Task: estimate the SOGGA result for Pt2Ge (space group Pnma) (remark: doubtful: it includes the strain energy of another functional's geometry).
Answer: enthalpy of formation -0.37 eV/atom

Task: estimate the TM result for Sb5Se8(001) (space group F-43m) (film thickness 5.8 Å).
Answer: work function φ 4.65 eV

Task: estimate the DFT-LDA result for Sr6SiSn2 (space group P31m) (remark: doubtful: the k-points may have missed a band edge, or a crossing of bands).
Answer: theoretical occupied-unoccupied gap 0.147 eV

Q: What does DFT (PBEsol) give for Co2Al5 (space group P63/mmc)?
A: The lattice parameter along the a axis is 7.610 Å and the cell length c is 7.520 Å.
When Co2Al5 (P63/mmc) is measured, a = 7.656, c = 7.593 Å.